Crystal, Space group, Case, Functional, Remark, Result, observed
Al4WTa, #65, -, PET-OMAD-S (machine-learned potential), -, lowest Γ-point phonon frequency excluding acoustic modes (imaginary reported as negative) -123.8 cm^-1, -
rhombohedral TiBaO3, -, +1% (0001) biaxial strain, revPBE, -, volume per atom 14.2 Å³/atom, unstrained TiBaO3 (R3m): volume = 12.84 Å³/atom (diffraction)
Sn2SiGeO8, #47, +1% strain applied along the [100] axis, PBEsol, -, volume per atom 10.5 Å³/atom, -
GaSc3N4, #65, -, MACE-MPA-0+D3(BJ) (machine-learned potential), -, formation energy -1.61 eV per atom, -
Ni3FeZr2, #166, -, PBEsol, -, formation energy -0.37 eV per atom, -
3R-MoSe2, R3m, -, optB88-vdW, -, calculated smallest direct gap 1.384 eV, "MoSe2 (2H, P63/mmc): smallest direct gap = 1.6 eV"
EuPdZn2In2, Cmcm, -, PBE+U, -, "calculated band gap on the k-point mesh, which may exceed the true gap (0 if below 0.1 eV) 0.00 eV", -
MoW3Ge2Si6, #12, -1% (100) biaxial strain, r2SCAN, -, volume per atom 13.6 Å³/atom, -
HfSiGeO6, #3, -, PBE, -, calculated energy gap 4.36 eV, -
Ga5AlN6, R3, -, MACE-MPA-0 (machine-learned potential), -, lowest Γ-point phonon frequency excluding acoustic modes (imaginary reported as negative) 141.3 cm^-1, -
PbNi2V, #225, -, PBE, -, electronic density of states near the Fermi level (within about 0.2 eV) 1.453 states/eV per atom; average Fermi velocity 1.718 10⁵ m/s; spin polarization ratio near the Fermi energy 44.66 %; maximum spin magnetic moment on a single atom 1.349 μB, -
Pb6S3SeTe2, #12, +1% (100) biaxial strain, LDA, -, E(ε) − E(0) 1.910 meV/atom; direction-averaged in-plane stress σip (positive for tension) 1.093 GPa, -
BSb, -, "nanosheet, +2% equibiaxial in-plane strain", HSE06@PBE, -, calculated energy gap 0.64 eV, -
PbZrO3, Amm2, -, SevenNet-l3i5 (machine-learned potential), -, formation energy -2.43 eV per atom, -
HfSiO4, #166, +0.75% (0001) biaxial strain, r2SCAN, -, calculated energy gap 5.30 eV, unstrained HfSiO4 (amorphous): band gap = 6.0 eV
rhombohedral Al4C3, R-3m, -, PBE, -, volume per atom 11.7 Å³/atom, volume = 11.42 Å³/atom (diffraction)
GaNi2GdSi2, #63, -, PBE+U, -, total magnetic moment per atom 1.20 Bohr magnetons per atom, -
ZnSiO3, #8, -1% (001) biaxial strain, PBEsol, doubtful, orientationally averaged effective hole mass (harmonic average) 1.444 m0, -
IrO2, -, "nanosheet, +1% equibiaxial in-plane strain", r²SCAN+SOC, -, calculated energy gap 0.00 eV, -
quartz-type GaAsO4, -, -0.8% strain applied along the [11-20] axis, SevenNet-0 (machine-learned potential), -, E(ε) − E(0) 0.124 meV/atom; uniaxial normal stress (compression negative) -0.340 GPa, -
SnZnPd2La2, #7, -1.2% (100) biaxial strain, PET-OMAD-S (machine-learned potential), -, E(ε) − E(0) 1.708 meV/atom; direction-averaged in-plane stress σip (positive for tension) -1.033 GPa, -
Mo3WTe8, #25, -, optB86b-vdW, doubtful, effective mass of electrons 0.55 m0, -
Al10P8SbAs, #6, -, PBE, -, mass density 2.703 g/cm³; average nearest-neighbor distance 2.398 Å; unit-cell parameter a 6.852 Å; b 3.959 Å; cell parameter along the c axis 16.34 Å; lattice angle β of the conventional cell 98.00 deg, -
W5Ge3, #193, -0.5% (10-10) biaxial strain, PBEsol, -, volume per atom 15.0 Å³/atom, -